[r²SCAN+U] SnV6O12 (tin vanadium oxide) (space group R-3, #148): density = 5.36 g/cm³
[r²SCAN] intermetallic Y3Cu4Zn4 (space group Immm, #71): states at the Fermi level per eV per atom of its element (Y 4d) = 1.13, states at the Fermi level per eV per atom of its element (Cu 3d) = 0.089, states at the Fermi level per eV per atom of its element (Zn 3d) = 0.011
[r²SCAN] Zr4Sb2AsP (space group P-3m1, #164): interband ε2 (3 eV) = 15, interband ε2 (5 eV) = 9.4
[HSE] Bi2V3P6O24 (space group P1, #1): calculated least direct gap = 1.98 eV, calculated band gap with spin-orbit coupling = 1.97 eV
[r²SCAN] intermetallic TaCoIr2 (space group P4/mmm, #123): absorption of a small sphere in water (400 to 700 nm) = 6.5 μm²/μm³, absorption of a small sphere in water (700 to 1350 nm) = 4.1 μm²/μm³
[r²SCAN+rVV10] C26H31N3O6 (space group P1): nearest neighbours (H–N) = 1.01 Å, nearest neighbours (C–H) = 1.08 Å, nearest neighbours (C–O) = 1.21 Å, nearest neighbours (N–N) = 1.36 Å, nearest neighbours (C–N) = 1.37 Å, nearest neighbours (C–C) = 1.39 Å
[r²SCAN+U] CrCaSi2O6 (space group C2/c, #15) (remark: elastically unstable): elastic constant (C44) = 58.6 GPa, elastic constant (C55) = 44.8 GPa, elastic constant (C66) = -49.9 GPa, elastic constant (C15) = 26.8 GPa, elastic constant (C25) = 1.4 GPa, elastic constant (C35) = 38.6 GPa
[r²SCAN] Ba2Pd2Ga (space group Immm): resistivity times mean free path along worst axis = 59.4 ×10⁻¹⁶ Ω m²
[r²SCAN] Hf3AuN (hafnium gold nitride) (space group Cmcm, #63): calculated band gap = 0.0 eV
[r²SCAN] Sc2CoCuC (scandium cobalt copper carbide) (space group P4/mmm, #123): interband ε2 (3 eV) = 9.4, interband ε2 (5 eV) = 7.9
[r²SCAN+rVV10] rocksalt HoTe: plasma frequency = 6.16 eV, rms Fermi velocity = 8.74 ×10⁵ m/s, resistivity times mean free path = 11.8 ×10⁻¹⁶ Ω m²
[r²SCAN] Ba3Pd4Si4 (space group Immm): electrons per atom (filled shells, Ba 5p) = 6.0, band centre from the Fermi level (filled shells, Ba 5p) = -13.37 eV, electrons per atom (filled shells, Pd 4d) = 9.4, band centre from the Fermi level (filled shells, Pd 4d) = -3.38 eV, electrons per atom (filled shells, Si 3p) = 3.2, band centre from the Fermi level (filled shells, Si 3p) = -2.65 eV
[r²SCAN+rVV10] C14H7N4O12Rb (space group P-1, #2): elastic constant (C44) = 5.9 GPa, elastic constant (C55) = 6.1 GPa, elastic constant (C66) = 6.0 GPa, elastic constant (C14) = 0.0 GPa, elastic constant (C15) = 1.6 GPa, elastic constant (C16) = -1.4 GPa
[GW (G₀W₀@r²SCAN)] Sr2GaNbO6 (strontium gallium niobium oxide) (space group I4/m, #87): calculated band gap = 5.5 eV [measured: band gap 3.8 eV (powder, diffuse reflectance)]
[r²SCAN] Ti4Ta2Ge5 (space group Ibam): calculated band gap = 0.0 eV
[r²SCAN] Sc2TaN3 (scandium tantalum nitride) (space group Pnma, #62): wavelength (dip in reflectance) = 430 nm, reflectance (dip in reflectance) = 8 %
[r²SCAN] Pd3Pt4Cu (space group C2/m): elastic constant (C44) = 103 GPa, elastic constant (C55) = 55.8 GPa, elastic constant (C66) = 84.8 GPa, elastic constant (C15) = -6.7 GPa, elastic constant (C25) = -11.2 GPa, elastic constant (C35) = 11.3 GPa
[r²SCAN+rVV10 shifted to the HSE06 gap] C12H12BrPS (space group P-1, #2): refractive index at 589 nm (at 28° from b) = 1.78, refractive index at 589 nm (at 54° from a) = 1.85, refractive index at 589 nm (at 37° from a) = 2.04
[HSE] CrGeVO6 (space group P42nm, #102): calculated band gap = 2.0 eV
[r²SCAN] intermetallic Sr3In9Ga2 (space group Immm, #71): field gradient Vzz (Ga) = 4.91 ×10²¹ V/m², field gradient's asymmetry (Ga) = 0.40, quadrupole coupling size (Ga) = 20.3 MHz, highest NQR line (Ga) = 10.4 MHz
[r²SCAN] Bi3O3(AsO4) (space group R3m): mean Bader charge (Bi) = 1.98 e, mean Bader charge (As) = 2.80 e, mean Bader charge (O) = -1.25 e
[r²SCAN+U] Bi2AlCrO6 (bismuth aluminum chromium oxide) (space group R3, #146): magnetic moment = 0.0 μB/atom
[r²SCAN+rVV10] Tl2BaCeCl8 (thallium barium cerium chloride) (space group Pmmm, #47): formation energy = -2.1 eV/atom
[r²SCAN] intermetallic Cu3Ag2Zn4 (space group C2/m, #12): states at the Fermi level = 0.26 per eV per atom
[r²SCAN] LaZrIn2 (space group P4/mmm): colour CIELAB (L*) = 79, colour CIELAB (a*) = 0.00, colour CIELAB (b*) = 5, colour CIELAB (C*) = 5
[r²SCAN] LuNiH4 (space group Cmcm): electrons per atom (filled shells, Lu 5d) = 2.2, band centre from the Fermi level (filled shells, Lu 5d) = -4.93 eV, electrons per atom (filled shells, Lu 4f) = 14, band centre from the Fermi level (filled shells, Lu 4f) = -5.74 eV, electrons per atom (filled shells, Ni 3d) = 8.9, band centre from the Fermi level (filled shells, Ni 3d) = -2.74 eV
[r²SCAN] intermetallic VW5Mo6 (space group Immm, #71): resistivity times mean free path along worst axis = 9.36 ×10⁻¹⁶ Ω m²
[r²SCAN] intermetallic CoRh5Ga6 (space group Immm, #71): plasma frequency = 3.75 eV, rms Fermi velocity = 4.52 ×10⁵ m/s, resistivity times mean free path = 19.5 ×10⁻¹⁶ Ω m², lowest plasma frequency = 3.55 eV, highest plasma frequency = 4.05 eV, resistivity times mean free path along best axis = 15.7 ×10⁻¹⁶ Ω m²
[r²SCAN+U] Mn3ReO6 (manganese rhenium oxide) (space group P1, #1): nearest neighbours (Re–O) = 1.86 Å, nearest neighbours (Mn–O) = 2.06 Å
[r²SCAN] Mg2Pd5Au (space group I4/mmm): formation energy = -0.5 eV/atom
[r²SCAN] Li2AgRhBr6 (lithium silver rhodium bromide) (space group R3, #146): volume = 24 Å³/atom
[r²SCAN] Al8SbAs7 (space group F-43m): bulk over shear modulus = 1.69, longitudinal sound speed = 5.85 km/s, transverse sound speed = 3.37 km/s, mean sound speed = 3.74 km/s, Debye temperature = 388 K, minimum lattice thermal conductivity = 0.85 W/(m K)